Calculated properties

HSE06 run on HgPbSe2 (P3m1, no. 156) finished: theoretical band gap = 1.05 eV
TPSSh run on SnCaO3 (R-3, no. 148), (0001) biaxial strain, ε = -3% finished: theoretical band gap = 4.63 eV [expt.: unstrained SnCaO3 (R-3): band gap 4.4 eV (powder, optical absorption)]
HSE06 run on PdTeO3 (P21/m, no. 11), +2% biaxial strain in (001), no Poisson relaxation finished: theoretical band gap = 2.20 eV
SCAN run on Pb5S2I6 (C2/m) finished: theoretical band gap = 2.00 eV [expt.: band gap 1.73 eV (diffuse reflectance)]
HSE06 run on FeRuZn6 (Cmcm), +1.5% shear strain between [010] and [001] finished: theoretical band gap = 0.00 eV
HSE06 run on PdCs2F3Br (Amm2, no. 38), (001) biaxial strain, ε = -2.25% finished: theoretical band gap = 3.42 eV
HSE06 run on ZnMg4SeTe4 (Cm, no. 8), (001) biaxial strain, ε = +1.5% finished: theoretical band gap = 2.83 eV
LDA (VWN) run on In3AgAs2Te2 (P-4m2, no. 115), +2.25% [001]/[100] shear strain finished: theoretical band gap = 0.00 eV
PBEsol run on trigonal BaSi2 (P-3m1), -3% uniaxial strain along [1-100], other dimensions held finished: theoretical band gap = 0.00 eV [expt.: unstrained BaSi2 (phase not stated): band gap 1.3 eV (approximate value)]
r²SCAN+rVV10 run on Mo2WVSe5Te3 (Pm) finished: theoretical band gap = 0.00 eV
r²SCAN-L run on B11 AuTi, under uniaxial strain of +0.8% in the [001] direction finished: theoretical band gap = 0.00 eV
evGW@r²SCAN run on Sn2BiNbO6 (R3), +4.5% uniaxial strain along [11-20], other dimensions held finished: theoretical band gap = 3.70 eV
r²SCAN+rVV10 run on ordered TiS0.5Se1.5 (P21/m, no. 11) (remark: doubtful: so small a gap may close between the k-points) finished: theoretical band gap = 0.02 eV
DSH run on HgBrI (Cmc21, no. 36), P = 4 GPa finished: theoretical band gap = 2.17 eV [expt.: HgBrI (alloy, Cmc21) at ambient pressure: band gap 2.7 eV (approximate absorption edge from UV-vis diffuse reflectance)]
LDA run on Au6Ta7 (R-3m, no. 166) finished: theoretical band gap = 0.00 eV
OFR2 run on SnAuSc (P63/mmc, no. 194) finished: theoretical band gap = 0.00 eV
PBEsol run on CrPt6Cu (I4/mmm) finished: theoretical band gap = 0.00 eV
HSE06+D3(BJ) run on Sn3TaS8 (P-3m1, no. 164) finished: theoretical band gap = 0.00 eV
r²SCAN run on V3WCN2 (Imm2), -1.2% biaxial strain in the (010) plane finished: theoretical band gap = 0.00 eV
HSE06 run on hexagonal NiSrO3, (11-20) biaxial strain, ε = +1.6% finished: theoretical band gap = 3.10 eV
HSE06 run on Bi2SnHf6 (P-62m, no. 189) finished: theoretical band gap = 0.00 eV
rVV10 run on FeC6Ge2N6 (P-3), at 1 GPa (remark: doubtful: the cells may differ in a second way, such as a distortion that only some of them made, so their differences needn't come from the stated change) finished: theoretical band gap = 3.52 eV
PBEsol run on Rh5Zn4Al (P4/mmm) finished: theoretical band gap = 0.00 eV
HSE06 run on HgCd3S2Te2 (R3m, no. 160) finished: theoretical band gap = 0.49 eV
r²SCAN run on TiMo3WC5 (Amm2, no. 38) finished: theoretical band gap = 0.00 eV
HSE06 run on VSe (Cmcm, no. 63), under uniaxial strain of +3% in the [010] direction finished: theoretical band gap = 2.23 eV
r²SCAN+SOC run on ordered Mg0.5Cd0.5Se (P-3m1, no. 164) finished: theoretical band gap = 1.09 eV
PBEsol run on SnS2, isolated sheet finished: theoretical band gap = 1.51 eV
HSE06 run on AlIrBa2 (R3m, no. 160) finished: theoretical band gap = 0.00 eV
r²SCAN run on In4Co6SnAu (P3m1, no. 156) finished: theoretical band gap = 0.00 eV
r²SCAN run on hexagonal Na2CO3, (0001) biaxial strain, ε = -1% finished: theoretical band gap = 3.95 eV
B1WC run on Cd3S2Te (Cc, no. 9) finished: theoretical band gap = 1.60 eV